Calculated properties

ZrCuGa (P$\bar{6}$m2)
functional: r2SCAN+D3(BJ)-ATM
density of states within about 0.2 eV of the Fermi level: 0.282 states/eV per atom

Pd2AuAg2In2 (C2/m)
functional: r2SCAN
density of states within about 0.2 eV of the Fermi level: 0.302 states/eV per atom

MgScNi(10$\bar{1}$0) surface (P$\bar{6}$2m), film 12.1 angstroms in thickness
functional: r2SCAN
density of states within about 0.2 eV of the Fermi level: 0.798 states/eV per atom

Y$_2$Ni$_2$Sn(010) surface (Immm), film 5.6 angstroms in thickness
functional: v2-sregTM
density of states within about 0.2 eV of the Fermi level: 0.730 states/eV per atom

Ti2IrGe2 (C2/m), (001) surface, 8.4 Å film
functional: r2SCAN+SOC
density of states within about 0.2 eV of the Fermi level: 0.534 states/eV per atom

Fe$_2$AgAl$_3$ (P4/mmm)
functional: HSE06
density of states within about 0.2 eV of the Fermi level: 0.300 states/eV per atom
spin polarisation near the Fermi level: -47.91 %
largest spin moment on one atom: 0.600 μB

SrNi4Ga2 (I4/mcm), (101) surface, 13.1 Å film
functional: HSE06
density of states within about 0.2 eV of the Fermi level: 0.477 states/eV per atom

SrCuZnGe$_2$, film, in (100) orientation,, approximately 9 Å thick, indexed in the unit cell of the ordered structure
functional: mBEEF
density of states within about 0.2 eV of the Fermi level: 0.463 states/eV per atom

Au$_8$AgIn$_2$(001) surface (Immm), film 11.8 angstroms in thickness
functional: WC
density of states within about 0.2 eV of the Fermi level: 0.328 states/eV per atom

MgPd$_2$As(001) surface (Pnma), film 8.4 angstroms in thickness
functional: PBEsol
density of states within about 0.2 eV of the Fermi level: 0.460 states/eV per atom

La$_2$Ru$_2$Ga$_2$C, film, in (100) orientation,, ≈13-Å-thick layer with the outermost Ga substituted by Al, indices in the ordered crystal's lattice basis
functional: HSE06
density of states within about 0.2 eV of the Fermi level: 0.441 states/eV per atom

Ge$_2$Si$_7$C (R3m)
functional: r2SCAN
density of states within about 0.2 eV of the Fermi level: 0.045 states/eV per atom

In$_2$BiTe(110) surface (Cmcm), film 9.1 angstroms in thickness
functional: PBEsol
density of states within about 0.2 eV of the Fermi level: 0.295 states/eV per atom

Nb$_4$SbSe$_8$(001) surface (F$\bar{4}$3m), film 10.6 angstroms in thickness
functional: HSE06
density of states within about 0.2 eV of the Fermi level: 0.370 states/eV per atom

ZrTi$_2$In$_5$(100) surface (I4/mmm), film 8.5 angstroms in thickness
functional: PBEsol
density of states within about 0.2 eV of the Fermi level: 0.905 states/eV per atom

Mn3Co2, (001) film, about 9 Å thick ({11-21} on the underlying hexagonal axes), with Ni for the outermost Co
functional: BEEF-vdW
remark: doubtful
density of states within about 0.2 eV of the Fermi level: 1.232 states/eV per atom
spin polarisation near the Fermi level: -4.08 %
largest spin moment on one atom: 3.486 μB

L10 CoNi (P4/mmm)
functional: r2SCAN+SOC
density of states within about 0.2 eV of the Fermi level: 0.729 states/eV per atom
largest spin moment on one atom: 1.927 μB
largest orbital moment on one atom, in size: 0.068 μB
measured: CoNi (alloy, Fm-3m): ordered moment 1.8 μB (for Co, neutron diffuse scattering)

Mg$_3$La$_3$Pt$_2$Pd(10$\bar{1}$0) surface (P$\bar{6}$2m), film 19.8 angstroms in thickness
functional: PBEsol
density of states within about 0.2 eV of the Fermi level: 0.812 states/eV per atom

L21 MnCo$_2$Al(110) surface, film 8.0 angstroms in thickness
functional: r2SCAN
density of states within about 0.2 eV of the Fermi level: 0.501 states/eV per atom
spin polarisation near the Fermi level: -6.13 %
largest spin moment on one atom: 3.507 μB

BaPt4Si4, (100) film, about 13 Å thick (on the ordered crystal's own axes), with Pd for the outermost Pt
functional: r2SCAN
density of states within about 0.2 eV of the Fermi level: 0.295 states/eV per atom

CrNiN$_2$(110) surface (I$\bar{4}$2d), film 9.1 angstroms in thickness
functional: PBEsol
density of states within about 0.2 eV of the Fermi level: 0.589 states/eV per atom
spin polarisation near the Fermi level: 15.52 %
largest spin moment on one atom: 0.479 μB

Ca$_2$Pt$_2$Ge(100) surface (Fdd2), film 7.3 angstroms in thickness
functional: r2SCAN
density of states within about 0.2 eV of the Fermi level: 0.545 states/eV per atom

Zr$_3$Au$_2$Zn$_4$, film, in (001) orientation,, thickness ≈ 14 Å, indexed as {10-11} in the underlying hexagonal cell
functional: HSE12s
density of states within about 0.2 eV of the Fermi level: 0.520 states/eV per atom

Ru$_3$RhPt$_2$(11$\bar{2}$0) surface (P3m1), film 5.4 angstroms in thickness
functional: HSE06
density of states within about 0.2 eV of the Fermi level: 0.992 states/eV per atom

Ti$_2$Ni$_2$Zn$_3$(0001) surface (R$\bar{3}$m), film 12.4 angstroms in thickness
functional: LDA
density of states within about 0.2 eV of the Fermi level: 0.641 states/eV per atom

Ba$_2$Pt$_4$InSn(10$\bar{1}$0) surface (P$\bar{3}$m1), film 4.0 angstroms in thickness
functional: r2SCAN+SOC
density of states within about 0.2 eV of the Fermi level: 0.551 states/eV per atom

La$_2$Ni$_2$Zn(100) surface (Immm), film 6.5 angstroms in thickness
functional: HSE12s+SOC
density of states within about 0.2 eV of the Fermi level: 0.665 states/eV per atom

Ca$_4$IrZn(001) surface (C2/c), film 5.5 angstroms in thickness
functional: PBEsol
density of states within about 0.2 eV of the Fermi level: 0.865 states/eV per atom

η-Ti$_3$N$_2$(11$\bar{2}$0) surface, film 7.5 angstroms in thickness
functional: HSE06
density of states within about 0.2 eV of the Fermi level: 0.411 states/eV per atom

Fe$_8$Co$_2$Si(100) surface (C2/m), film 20.6 angstroms in thickness
functional: PBEsol
density of states within about 0.2 eV of the Fermi level: 0.827 states/eV per atom
spin polarisation near the Fermi level: -10.34 %
largest spin moment on one atom: 2.733 μB

SrMgAg(100) surface (P4/nmm), film 9.1 angstroms in thickness
functional: r2SCAN+SOC
density of states within about 0.2 eV of the Fermi level: 0.533 states/eV per atom

SrCuNiP2 (I-4m2), (100) surface, 8.0 Å film
functional: PBEsol
density of states within about 0.2 eV of the Fermi level: 0.498 states/eV per atom